Calculated properties

ScLaPS (R3m) by DFT (r2SCAN) → resistivity from phonons at 300 K (in the basal plane) 17.90 μΩ cm, resistivity from phonons at 300 K (along c) 17.20 μΩ cm, electron-phonon coupling constant λ 0.275, electrons' mean free path at 300 K 9.807 nm
VTa2CN2 (Cm) by DFT (PBEsol) → bulk modulus 336 GPa
TiSrO3 (R-3) by vdW-DF-cx → calculated band gap 3.71 eV; vs experiment: TiSrO3 (perovskite): band gap = 3.2 eV (n-type anode, band-gap light photon energy)
CrN (I4/mmm) by PBEsol+DMFT → largest lasting moment of a d shell in the paramagnet 2.667 μB, largest instantaneous moment of a d shell 2.917 μB
AlB3N3Sb (R3m), on the lattice of AlB3N3As by LAK → density of states within about 0.2 eV of the Fermi level 0.128 states/eV per atom
Ni2MgP2 (Fmmm) by HSE12 → calculated band gap 0.00 eV
NiGe2 (Pnnm) by HISS → density of states within about 0.2 eV of the Fermi level 0.219 states/eV per atom
Bi6Ag3Pt2Ni (R-3) by PET-OMat-S (machine-learned potential) → formation energy -0.09 eV/atom
NiSe (R-3m) by rVV10 → volume 18.6 Å³/atom; vs experiment: NiSe (P63/mmc): volume = 15.51 Å³/atom (diffraction)
NaYSeTe (I212121), -0.8% biaxial strain in the (001) plane by DFT (LDA) → calculated smallest direct gap 2.328 eV
Dy2CuAu (Fm-3m) by hybrid DFT (HSE06) → calculated band gap 0.00 eV
InCoSi (P2_1/m), +3% biaxial strain in the (010) plane by DFT (PBEsol) → volume 15.7 Å³/atom
ordered GaP0.25As0.25Sb0.5 (R3m) by MS-PBEl (remark: doubtful: it includes the strain energy of another functional's geometry) → formation energy -0.20 eV/atom
Ni6BiSb (Cmmm) by vdW-DF2 (remark: doubtful: it relaxed to a cell whose proportions differ from the given one's by over 8%) → density of states within about 0.2 eV of the Fermi level 1.019 states/eV per atom
Sr2PbO4 (Pbam) by r2SCAN0+SOC → calculated band gap 3.55 eV; vs experiment: optical gap = 1.75 eV (roughly, at room temperature, by diffuse reflectance, on a powder)
PdAu2SrGe (Imm2) by DFT (PBEsol) → density of states within about 0.2 eV of the Fermi level 0.425 states/eV per atom, shear modulus (Hill average) 24.57 GPa, Young's modulus (Hill average) 67.71 GPa, Drude plasma energy (mean over directions) 4.816 eV, resistivity times mean free path, ρλ (mean over directions) 15.18 10⁻¹⁶ Ω m², Poisson's ratio (Hill average) 0.378